{"formula": "orthorhombic ZrSiO4 (zirconium(IV) silicate)", "sg": "Pmn2_1", "xc": "SCAN", "atomic volume [Å^3/atom]": 10, "observed": "ZrSiO4 (I41/amd): volume 10.90 Å³/atom (diffraction)"}
{"formula": "monoclinic ordered MgGe0.5Si0.5O3", "sg": "Cc", "case": "+1.5% shear strain between [100] and [010]", "xc": "RPBE", "conduction-band effective mass [mₑ]": 0.46}
{"formula": "trigonal intermetallic Mg3Li2Au", "sg": "P-3m1", "xc": "PBE+D3", "atomic volume [Å^3/atom]": 18}
{"formula": "monoclinic ordered Sr0.5Ca0.5Mg2Bi2", "sg": "P2/m", "xc": "DFT (PBEsol)", "conduction-band effective mass [mₑ]": 0.04}
{"formula": "CSi5", "sg": "P3m1", "xc": "DFT-LDA", "atomic volume [Å^3/atom]": 16}
{"formula": "Ta3NbO10", "sg": "Amm2", "case": "-1.2% biaxial strain in the (001) plane", "xc": "DFT (PBEsol)", "conduction-band effective mass [mₑ]": 0.95}
{"formula": "perovskite SrVO3", "case": "spins alternating (110) planes", "xc": "DFT (PBE)", "atomic volume [Å^3/atom]": 11, "observed": "SrVO3 (Pm-3m): volume 11.33 Å³/atom (diffraction)"}
{"formula": "rhombohedral magnesium zinc oxide (Mg4Zn3O7)", "sg": "R-3m", "case": "+2.4% biaxial strain in the (0001) plane", "xc": "r2SCAN meta-GGA", "conduction-band effective mass [mₑ]": 0.37}
{"formula": "rock-salt scandium(III) nitride", "case": "+3% biaxial strain in the (001) plane", "xc": "DFT-LDA", "strain energy per atom [meV atom⁻¹]": 27.43, "mean in-plane normal stress in the tension-positive convention [GPa]": 12.58}
{"formula": "orthorhombic strontium zirconium titanium oxide (Sr3ZrTi2O9)", "sg": "Cmmm", "xc": "rigid-ion Morse (force field)", "lowest Γ-point phonon frequency excluding acoustic modes (imaginary reported as negative) [cm⁻¹]": 96.50}
{"formula": "tetragonal ordered Li2Zr0.5Ti0.5SiO5", "sg": "P4mm", "case": "-1.2% biaxial strain in the (001) plane", "xc": "RPBE", "direction-averaged hole mass mh (harmonic mean) [mₑ]": 1.652}
{"formula": "rhombohedral Cr2Te3 (dichromium tritelluride)", "sg": "R-3", "case": "+3.6% uniaxial strain along [0001]", "xc": "DFT (PBEsol)", "atomic volume [Å^3/atom]": 23, "observed": "unstrained Cr2Te3 (P-31c): volume 24.27 Å³/atom (diffraction)"}
{"formula": "tetragonal SrTiO3 (strontium titanium trioxide)", "sg": "P4mm", "xc": "GLLB-SC", "calculated E_gap [eV]": 4.0, "observed": "SrTiO3 (Pm-3m): band gap 3.22 eV (ellipsometry)"}
{"formula": "orthorhombic ordered InP0.5As0.5", "sg": "Ama2", "xc": "LAK", "remark": "doubtful: it includes the strain energy of another functional's geometry", "total-energy difference E − E(ordered I-42d) [meV atom⁻¹]": 2.195}
{"formula": "tetragonal ordered Sn0.0625Ge0.0625Si0.875", "sg": "P-42m", "case": "+1.6% biaxial strain in the (001) plane, other dimensions held", "xc": "DFT-LDA", "calculated Eg^dir [eV]": 0.249}
{"formula": "rhombohedral lead magnesium iodide (PbMgI4)", "sg": "R-3m", "xc": "rev-vdW-DF2", "remark": "without LO-TO splitting", "top zone-centre optical mode [cm⁻¹]": 279}